Compound; Space group; Case; Theory; Result; observed
FePt2Ni; P4/mmm, tetragonal; -2.25% strain along [001], no Poisson relaxation; DFT-LDA; "DOS near E_F (about ±0.2 eV) 1.027 states/eV per atom; average v_F 2.898 10⁵ m/s; electron spin polarization in an energy window around E_F -53.85 %; maximum spin magnetic moment on a single atom 3.028 μ_B"; -
ZrFe4Pd; F-43m, cubic; -; rev-vdW-DF2; "DOS near E_F (about ±0.2 eV) 1.015 states/eV per atom; electron spin polarization in an energy window around E_F -24.13 %; maximum spin magnetic moment on a single atom 1.968 μ_B"; -
RhGe2; I4/mcm, tetragonal; -; HSE06 hybrid DFT; "DOS near E_F (about ±0.2 eV) 0.332 states/eV per atom; shear modulus (VRH average) 56.07 GPa; Hill Young's modulus E_H 150.7 GPa; single-crystal elastic constant C11 282.3 GPa; single-crystal elastic constant C12 108.4 GPa; single-crystal elastic constant C13 98.32 GPa"; -
Nb2Mo; I4/mmm; -; GGA-PBEsol; "DOS near E_F (about ±0.2 eV) 0.872 states/eV per atom; average v_F 5.631 10⁵ m/s; shear modulus (VRH average) 61.61 GPa; Hill Young's modulus E_H 168.4 GPa; single-crystal elastic constant C11 357.7 GPa; single-crystal elastic constant C12 146.2 GPa"; -
NbNi4Al5; P4/mmm, tetragonal; -; r2SCAN meta-GGA; DOS near E_F (about ±0.2 eV) 0.372 states/eV per atom; -
Ag5Cu; P4/mmm, tetragonal; -; PBEsol+SOC; DOS near E_F (about ±0.2 eV) 0.280 states/eV per atom; -
Ti4GaSnN2; P-6m2; on the lattice of Zr4GaSnN2; GGA-PBEsol; DOS near E_F (about ±0.2 eV) 0.704 states/eV per atom; -
TaSi; Pnma, orthorhombic; -; OFR2; DOS near E_F (about ±0.2 eV) 0.505 states/eV per atom; -
HfV2C2; R-3m, rhombohedral; -; optB88-vdW; DOS near E_F (about ±0.2 eV) 0.446 states/eV per atom; -
Sc2SbSe; R-3m, rhombohedral; -; GGA-PBEsol; "DOS near E_F (about ±0.2 eV) 0.482 states/eV per atom; average v_F 4.830 10⁵ m/s; shear modulus (VRH average) 45.82 GPa; Hill Young's modulus E_H 115.3 GPa; single-crystal elastic constant C11 133.0 GPa; single-crystal elastic constant C12 39.54 GPa"; -
CaIr2SiP; I4mm, tetragonal; -; optB88-vdW; DOS near E_F (about ±0.2 eV) 0.344 states/eV per atom; -
HfScZnGa; I-4m2; on the lattice of HfTiZnGa; GGA-PBEsol; "DOS near E_F (about ±0.2 eV) 0.721 states/eV per atom; average v_F 3.652 10⁵ m/s"; -
HfRe; Pm-3m, cubic; fixed TiRe cell; HSE06 hybrid DFT; "DOS near E_F (about ±0.2 eV) 0.482 states/eV per atom; average v_F 9.877 10⁵ m/s"; -
SnHgSeTe; Pmc21, orthorhombic; -; optB88-vdW; "DOS near E_F (about ±0.2 eV) 0.281 states/eV per atom; shear modulus (VRH average) 12.79 GPa; Hill Young's modulus E_H 32.94 GPa; VRH Poisson's ratio 0.288"; -
aluminum; -; sheared by +3.38% between the [001] and [110] axes; r2SCAN meta-GGA; "DOS near E_F (about ±0.2 eV) 0.348 states/eV per atom; average v_F 15.38 10⁵ m/s; intraband plasma frequency ω_p (isotropic average) 12.36 eV; orientation-averaged ρλ product 5.431 10⁻¹⁶ Ω m²; strain energy 3.294 meV atom⁻¹; shear component of the stress tensor 2.271 GPa"; unstrained Al (Fm-3m): plasma energy 12.3 eV (Drude fit to optical data), product of resistivity and mean free path 7.6 10⁻¹⁶ Ω m² (single crystal, by Fuchs' model, residual resistivity against thickness)
ScNb3Zr2; P-62m; -; GGA-PBEsol; DOS near E_F (about ±0.2 eV) 1.226 states/eV per atom; -
Y2CoGa3; Cm, monoclinic; -; r2SCAN meta-GGA; "DOS near E_F (about ±0.2 eV) 0.666 states/eV per atom; intraband plasma frequency ω_p (isotropic average) 3.397 eV; orientation-averaged ρλ product 16.04 10⁻¹⁶ Ω m²"; -
MgPd3Ag2; P-3m1; -; HSEsol; DOS near E_F (about ±0.2 eV) 0.162 states/eV per atom; -
MoNi; Pmma, orthorhombic; sheared by +2.25% between the [001] and [100] axes; GGA-PBEsol; "DOS near E_F (about ±0.2 eV) 0.892 states/eV per atom; average v_F 3.244 10⁵ m/s; strain energy 2.177 meV atom⁻¹; shear component of the stress tensor 2.434 GPa"; -
Ti3Zn2Ga; P4/mmm, tetragonal; -; vdW-DF3-opt2; DOS near E_F (about ±0.2 eV) 0.960 states/eV per atom; -
cobalt monoboride; Pnma, orthorhombic; -0.8% (001) biaxial strain; GGA-PBEsol; "DOS near E_F (about ±0.2 eV) 0.185 states/eV per atom; strain energy 1.599 meV atom⁻¹; mean in-plane stress σ_∥ (positive = tensile) -4.412 GPa"; -
NiCo2SiGe; P-6m2, hexagonal; at a pressure of 12 GPa; HSE06 hybrid DFT; DOS near E_F (about ±0.2 eV) 0.391 states/eV per atom; -
Hf4Zr; I4/m; -; rev-vdW-DF2; DOS near E_F (about ±0.2 eV) 1.457 states/eV per atom; -
ordered Ti0.25Zr0.75N; Pmmm, orthorhombic; -; HSE12s; DOS near E_F (about ±0.2 eV) 0.314 states/eV per atom; -
niobium monoxide; Pm-3m, cubic; +1% (110) biaxial strain; HSEsol+SOC; "DOS near E_F (about ±0.2 eV) 0.244 states/eV per atom; strain energy 4.208 meV atom⁻¹; mean in-plane stress σ_∥ (positive = tensile) 5.458 GPa"; -
Zr3Ti3Ge2P; P-62m, hexagonal; -; HSE06 hybrid DFT; DOS near E_F (about ±0.2 eV) 0.203 states/eV per atom; -
Pd3Zn2Al; Cmmm, orthorhombic; -; r2SCAN meta-GGA; DOS near E_F (about ±0.2 eV) 0.357 states/eV per atom; -
NbRuIr; P63/mmc; -; DFT-LDA; DOS near E_F (about ±0.2 eV) 0.619 states/eV per atom; -
Sc2BiSe; R-3m, rhombohedral; fixed In2BiSe cell; PBEsol+SOC; "DOS near E_F (about ±0.2 eV) 0.659 states/eV per atom; average v_F 3.496 10⁵ m/s"; -
Ba2IrCu; R3m, rhombohedral; at a pressure of 2 GPa; optB88-vdW; DOS near E_F (about ±0.2 eV) 0.397 states/eV per atom; -
Ba2AlSi3; Imm2, orthorhombic; -; HSE06 hybrid DFT; DOS near E_F (about ±0.2 eV) 0.430 states/eV per atom; -
TaNb2; Cmcm; -; GGA-PBEsol; "DOS near E_F (about ±0.2 eV) 1.465 states/eV per atom; shear modulus (VRH average) 46.79 GPa; Hill Young's modulus E_H 129.8 GPa; VRH Poisson's ratio 0.387; polycrystalline longitudinal sound velocity 4.683 km s⁻¹; speed of sound (shear waves, polycrystal) 2.012 km s⁻¹"; -